Computed values

In experiments on TiO2 (phase not stated), the electron affinity is 3.9 eV. With PBE, we obtain for the (001) surface plane of titanium dioxide (TiO₂) in Pnma (18.0 Å thick) an E_vac − E_CBM of 3.97 eV. Measurements on LiTaO3 (R3c) find a shear modulus of 92.02 GPa (trigonal, 298 K, Hill average of measured adiabatic single-crystal elastic constants), a Young's modulus of 200 GPa (approximate value), a C11 of 233 GPa (trigonal, single crystal), a C12 of 47 GPa (single crystal, 298 K, constant field), a C13 of 80 GPa (trigonal, single crystal, constant electric field) and a C33 of 282.7 GPa (trigonal, single crystal, 293 K, ultrasonic). Calculations on LiNbO3-type lithium tantalate with PBE yield a Voigt–Reuss–Hill shear modulus of 81.89 GPa, a Hill-averaged Young's modulus of 200.3 GPa, an elastic constant C11 of 218.4 GPa, an elastic constant C12 of 50.30 GPa, an elastic constant C13 of 74.68 GPa and an elastic constant C33 of 256.3 GPa. Calculations on the InAlNSb (11-20) surface in R3m (3.9 Å thick) with PBE yield a surface energy γ of 0.21 J m-2. With PBE, we obtain for Li incorporated on the Zn sublattice (4-fold site) in NaZn₄As₃ in R-3m (x_Li = 6.25%) (remark: doubtful) a density of states N(E) averaged over approximately EF ± 0.4 eV of 0.112 states/eV per atom. As measured, BiI3 (R-3) has an ionisation energy of 6.3 eV (film, ultraviolet photoelectron spectroscopy). With PBE+D3(BJ), we obtain for a sheet of rhombohedral bismuth triiodide (2-layer slab) an E_vac − E_VBM of 6.38 eV. With RPBE, we obtain for the AgCuAs₂S₂ (100) surface in Pmn2₁ (7.6 Å thick) (remark: doubtful: it includes the strain energy of another functional's geometry) a surface energy γ of 0.23 J m-2. With PBEsol, we obtain for the (100) surface of SnGe in C2/m (16.1 Å film) a mean nearest-neighbour distance of 2.708 Å, a slab thickness between the outermost nuclei of 14.55 Å and a shortest interatomic distance d_min of 2.589 Å. Experiment gives bulk MnO2 (β, P42/mnm) a band gap of 0.26 eV. Calculations on the rutile manganese dioxide (001) surface (7.1 Å thick) with PW91 (remark: not the ground state) yield a calculated energy band gap of 0.00 eV.